Simulation summary

Task: estimate the DFT-PBEsol result for trigonal ordered Mg0.25Cd0.75S (space group P3m1, No. 156) (remark: without LO-TO splitting).
Answer: highest-frequency Γ mode without LO–TO splitting 356 cm^-1

Task: estimate the PET-OMat-S (machine-learned potential) result for orthorhombic BiCuO4 (space group Cmmm, No. 65) ((001) biaxial strain, ε = +1%) (remark: without LO-TO splitting).
Answer: highest-frequency Γ mode without LO–TO splitting 523 cm^-1

Q: What does EAM (force field) give for Zr2Co2Ag (space group Immm) (-0.75% biaxial strain in the (001) plane) (remark: doubtful: it relaxed to a cell whose proportions differ from the given one's by over 8%; without LO-TO splitting)?
A: The highest-frequency Γ mode without LO–TO splitting is 304 cm^-1.

Q: What does DFT-PBEsol give for trigonal ZrTi2Pt3Si3 (space group P3m1, No. 156) (remark: without LO-TO splitting)?
A: The highest-frequency Γ mode without LO–TO splitting is 332 cm^-1.

Task: estimate the DFT-PBEsol result for baddeleyite-type TaNO (under biaxial strain of +2% in the (001) plane, other dimensions fixed) (remark: without LO-TO splitting).
Answer: highest-frequency Γ mode without LO–TO splitting 779 cm^-1
In the lab, unstrained TaNO (P21/c) shows a highest zone-centre phonon of 835 cm⁻¹ (powder, Raman at ambient conditions).

Q: What does DFT-HSE06 give for Fe2Co (space group I4/mmm) (at 12 GPa) (remark: without LO-TO splitting)?
A: The highest-frequency Γ mode without LO–TO splitting is 356 cm^-1.

Task: estimate the DFT-PBEsol result for hexagonal Ba3B2Hf3O12 (space group P-62m, No. 189) (remark: without LO-TO splitting).
Answer: highest-frequency Γ mode without LO–TO splitting 1327 cm^-1

Q: What does DFT-HSE06 give for monoclinic Ag4AuSn (space group C2, No. 5) (uniaxial strain ε = -3.6% along [001]) (remark: without LO-TO splitting)?
A: The highest-frequency Γ mode without LO–TO splitting is 158 cm^-1.

Task: estimate the DFT-HSE06 result for D022 VNi3 (space group I4/mmm) (remark: without LO-TO splitting).
Answer: highest-frequency Γ mode without LO–TO splitting 286 cm^-1

Q: What does DFT-r2SCAN give for rhombohedral CuGePS (space group R3m, No. 160) (remark: without LO-TO splitting)?
A: The highest-frequency Γ mode without LO–TO splitting is 408 cm^-1.

Task: estimate the DFT-PBEsol result for HfPt2Au (space group P4/mmm) (on the lattice of HfPt2Ni) (remark: without LO-TO splitting).
Answer: highest-frequency Γ mode without LO–TO splitting 203 cm^-1

Q: What does DFT-PBEsol give for monoclinic SrP2O6 (strontium metaphosphate) (space group C2/m, No. 12) (remark: without LO-TO splitting)?
A: The highest-frequency Γ mode without LO–TO splitting is 1008 cm^-1.

Q: What does DFT-PBEsol give for tetragonal InGa2AlP4 (space group P-42m, No. 111) ((001) biaxial strain, ε = +0.5%) (remark: without LO-TO splitting)?
A: The highest-frequency Γ mode without LO–TO splitting is 418 cm^-1.

Q: What does GFN1-xTB (tight binding) give for Be2SeTe (space group I-42d) (remark: without LO-TO splitting)?
A: The highest-frequency Γ mode without LO–TO splitting is 663 cm^-1.

Task: estimate the PET-MAD-S 1.6 (machine-learned potential) result for Ca4AuCu (space group I422) (remark: without LO-TO splitting).
Answer: highest-frequency Γ mode without LO–TO splitting 191 cm^-1

Q: What does PET-OMat-S (machine-learned potential) give for triclinic MgCo4Te2Se3 (space group P1, No. 1) (remark: without LO-TO splitting)?
A: The highest-frequency Γ mode without LO–TO splitting is 302 cm^-1.

Task: estimate the DFT-HSE06 result for CsMgBiBr6 (space group P312) (remark: without LO-TO splitting).
Answer: highest-frequency Γ mode without LO–TO splitting 232 cm^-1

Q: What does DFT-r2SCAN give for RbCdAs (space group P4/nmm) (remark: without LO-TO splitting)?
A: The highest-frequency Γ mode without LO–TO splitting is 170 cm^-1.

Task: estimate the DFT-PBEsol result for monoclinic Ag2InGaSe2Te2 (space group C2, No. 5) ((001) biaxial strain, ε = +1%) (remark: without LO-TO splitting).
Answer: highest-frequency Γ mode without LO–TO splitting 213 cm^-1

Task: estimate the GFN1-xTB (tight binding) result for Ga2Al3As5 (space group I-4m2) (remark: without LO-TO splitting).
Answer: highest-frequency Γ mode without LO–TO splitting 360 cm^-1

Q: What does DFT-r2SCAN give for stannite Cu2CdSnS4 (space group I-42m) (+2.4% uniaxial strain along [001], other dimensions held) (remark: without LO-TO splitting)?
A: The highest-frequency Γ mode without LO–TO splitting is 334 cm^-1.

Task: estimate the r2SCAN+D4 result for hexagonal Sr3BPO3 (space group P63/mmc, No. 194) (remark: without LO-TO splitting).
Answer: highest-frequency Γ mode without LO–TO splitting 1259 cm^-1

Q: What does PBE0-1/3 give for cubic NiZrF6 (space group Fm-3m, No. 225) ((001) biaxial strain, ε = -1.5%) (remark: without LO-TO splitting)?
A: The highest-frequency Γ mode without LO–TO splitting is 708 cm^-1.

Task: estimate the PET-MAD-S 1.6+D3(BJ) (machine-learned potential) result for rhombohedral LaFClI (space group R3m, No. 160) ((0001) biaxial strain, ε = +0.75%) (remark: without LO-TO splitting).
Answer: highest-frequency Γ mode without LO–TO splitting 287 cm^-1

Q: What does DFT-PBEsol give for CaAuGe (space group P-6m2) (on the lattice of BaAuGe) (remark: without LO-TO splitting)?
A: The highest-frequency Γ mode without LO–TO splitting is 171 cm^-1.

Task: estimate the DFT-r2SCAN result for rhombohedral Nb3Co4Zn (space group R-3m, No. 166) (remark: without LO-TO splitting).
Answer: highest-frequency Γ mode without LO–TO splitting 240 cm^-1

Task: estimate the DFT-r2SCAN result for tetragonal Ta8In (space group I4/mmm, No. 139) (remark: without LO-TO splitting).
Answer: highest-frequency Γ mode without LO–TO splitting 185 cm^-1

Q: What does r2SCAN+D3(BJ) give for Sn3Pt2S8Se2 (space group P3m1) (-0.5% uniaxial strain along [11-20]) (remark: without LO-TO splitting)?
A: The highest-frequency Γ mode without LO–TO splitting is 366 cm^-1.

Task: estimate the DFT (LDA) result for B2 TiRu (uniaxially strained by -4.5% along [111], zero transverse strain) (remark: without LO-TO splitting).
Answer: highest-frequency Γ mode without LO–TO splitting 283 cm^-1

Q: What does SevenNet-0 (machine-learned potential) give for Pd2PtAu (space group P4/mmm) (remark: without LO-TO splitting)?
A: The highest-frequency Γ mode without LO–TO splitting is 144 cm^-1.

Task: estimate the DFT-r2SCAN result for Cs3AgF6 (space group P-1) (at 4 GPa) (remark: doubtful: the cells may be in different spin or electronic states, so their differences needn't come from the stated change; without LO-TO splitting).
Answer: highest-frequency Γ mode without LO–TO splitting 588 cm^-1

Task: estimate the r2SCAN+D4 result for matlockite-type BaFCl (space group P4/nmm, No. 129) (+1.2% shear, axes [001] and [110]) (remark: without LO-TO splitting).
Answer: highest-frequency Γ mode without LO–TO splitting 287 cm^-1